Volume: calculated and measured

BaCd(SeO3)2 (Pnma). Calculations give 16.2 Å³/atom with DFT-r2SCAN. Measurements give 16.10 Å³/atom (273 K, diffraction).

Ba2Co(SeO3)2Cl2 (Pnnm). Calculations give 18.71 Å³/atom with MACE-MPA-0 (machine-learned potential), 17.86 Å³/atom with r2SCAN+U and 17.38 Å³/atom with DFT-PBEsol. In the lab it is 17.72 Å³/atom (293 K, diffraction).

C6H14N8NiO2 (P21/c). Calculations give 8.846 Å³/atom with rev-vdW-DF2, 8.52 Å³/atom with r2SCAN+rVV10 and 8.736 Å³/atom with rVV10. In the lab it is 8.97 Å³/atom (100 K, diffraction).

C6H11NO3 (P21). Calculations give 7.67 Å³/atom with r2SCAN+rVV10. In the lab it is 8.02 Å³/atom (120 K, diffraction).